Calculated properties

Q: What does DFT-r2SCAN give for SnAuNi (space group I4/mmm)?
A: The average volume per atom is 17.3 Å³/atom.

Q: What does DFT-PBEsol give for AlNaSe2 (space group I4/mcm)?
A: The average volume per atom is 22.4 Å³/atom.
As measured, AlNaSe2 (C2/c) has a volume of 24.88 Å³/atom (diffraction).

Q: What does DFT-HSE06 give for Ge5Si2C (space group Cmm2) (at 12 GPa) (remark: without LO-TO splitting)?
A: The highest phonon wavenumber at q = 0 (without LO–TO splitting) is 698 cm⁻¹.

Q: What does DFT (LDA) give for Ga4N3As (space group P3m1) (+3% biaxial strain in the (10-10) plane, other dimensions held)?
A: The calculated VBM–CBM gap is 0.00 eV.